cubic ScIrNiIn (F-43m), neutral Ni-on-Sc antisite defect (Ni_Sc), 32-atom host supercell | PBEsol | near-Fermi-level density of states (DOS, window half-width ≈ 0.4 eV) 0.602 states/eV per atom
orthorhombic Ca2MgO3 (Immm), (001) slab, 14.6 Å thick | rMS-RPBEl | conduction band minimum below the vacuum level 0.92 eV
tetragonal LaRhAl5 (P4/mmm), Ga atom occupying an Al lattice site (Ga_Al) (3-fold site), 1 in every 20 substituted | r²SCAN | near-Fermi-level density of states (DOS, window half-width ≈ 0.4 eV) 0.271 states/eV per atom
tetragonal Rb2CdF2Cl2 (I4/mmm), (100) slab, 4.6 Å thick | r²SCAN | ionization potential 6.61 eV
tetragonal ordered Ta2.5Nb0.5In (I4/mmm) | r²SCAN | calculated E_g 0.00 eV
Cu2Sb-type MnAlGe (P4/nmm) | r²SCAN | near-Fermi-level density of states (DOS, window half-width ≈ 0.4 eV) 0.351 states/eV per atom | spin polarization near E_F 30.66 % | largest local magnetic moment (spin contribution) 2.592 Bohr magnetons [measured: ordered moment 1.4 μB (powder, for Mn, neutron diffraction)]
rhombohedral In2Te3 (R-3c), (10-11) slab, 12.2 Å thick | HSE06 | conduction band minimum below the vacuum level 4.57 eV
SrS2 (C2/c), (010) surface, 11.2 Å film | r²SCAN | specific surface energy 0.79 J m⁻²
orthorhombic Ta2NbRu3GeSi2 (Amm2) | optB88-vdW | near-Fermi-level density of states (DOS, window half-width ≈ 0.4 eV) 0.660 states/eV per atom
monoclinic Ti3Se4STe (Cm) | PET-OMat-S (machine-learned potential) (remark: doubtful: it includes the strain energy of another functional's geometry) | formation energy per atom -1.07 eV/atom
orthorhombic Al2GaP2As (Imm2) | r²SCAN | cell volume per atom 21.2 Å^3/atom
Si4C (I41/amd), (110) surface, 9.9 Å film | r²SCAN | average nearest-neighbour interatomic distance 2.057 Å | vertical distance between the film's topmost and bottommost nuclei 9.060 Å | shortest interatomic distance 1.922 Å
orthorhombic PtGeTe (Pca21), neutral Te-on-Ge antisite defect (Te_Ge), 24-atom host supercell | r²SCAN | average outward displacement of the defect's nearest neighbors 0.107 Å | largest host-atom relaxation distance 0.194 Å
hexagonal Ti4InBiN2 (P-6m2), (11-20) slab, 8.0 Å thick | r²SCAN | specific surface energy 1.35 J m⁻²
tetragonal GdVO4 (I41/a), (001) slab, 11.3 Å thick | HSE12s | calculated E_g 4.62 eV
orthorhombic La3Pd2Ge2 (Immm) | r²SCAN+D3(BJ)+SOC | calculated E_g 0.00 eV